First-principles data

Compound, Symmetry, measured, Theory, Remark, Atomic volume [Å³ per atom]
K2LiInAs2, No. 64, volume 26.55 Å³/atom (diffraction), PET-MAD-S 1.6 (machine-learned potential), -, 26.7
Ag2HgGeSOTe2, No. 1, -, DFT-r2SCAN, doubtful: it relaxed to a cell whose proportions differ from the given one's by over 8%, 24.4
Pd2GaS3, Cm, -, DFT-PBEsol, -, 18.6
InGaPSb, No. 156, -, DFT-r2SCAN, -, 27.4
MnAl3, No. 69, -, SevenNet-0 (machine-learned potential), -, 13.7
Mg2Ir2LiZn3, No. 21, -, DFT-PBEsol, -, 14.2
LaAuAsH, No. 156, -, vdW-DF2, -, 21.3
Zr4NiCu, No. 124, -, DFT-r2SCAN, -, 18.7
tetragonal BaWO4, -, -, DFT-r2SCAN, -, 16.9
RbKAgP, No. 11, -, PET-OMAD-S+D3(BJ) (machine-learned potential), -, 26.6
K4I3Cl, Pm-3m, -, PET-OMAD-S (machine-learned potential), -, 40.3
Au, Fm-3m, volume 16.96 Å³/atom (diffraction), MACE-MPA-0 (machine-learned potential), -, 18.1
Sc3InGa2Al4N10, C2, -, DFT-PBEsol, doubtful: it relaxed to a cell whose proportions differ from the given one's by over 8%, 12.2
Cd2Si2Sb3As, No. 5, -, DFT-PBEsol, -, 28.2
Pt2Cu, Cmcm, -, PET-OMat-S (machine-learned potential), -, 14.5
Tl5BiSe4, No. 12, -, DFT-PBEsol, -, 30.1
HfZr3CN2, No. 5, -, DFT-r2SCAN, -, 14.0
Sr3Au2Ga4, No. 12, -, DFT-PBEsol, -, 23.9
TaIrGe, P-43m, -, MACE-MPA-0 (machine-learned potential), -, 19.0
Ba2Mg4AgAuSi2, Amm2, -, DFT (LDA), -, 23.5
MgSnP2O8, C2/m, -, MACE-MPA-0 (machine-learned potential), -, 12.0
MgHf2Pt4Zn, No. 166, -, PET-OMat-S (machine-learned potential), -, 16.9
BaSrTiSnO6, F-43m, -, DFT-r2SCAN, -, 13.1
Sr4Ni2Pt6Si3Ge5, Fmm2, -, MACE-MPA-0 (machine-learned potential), -, 19.1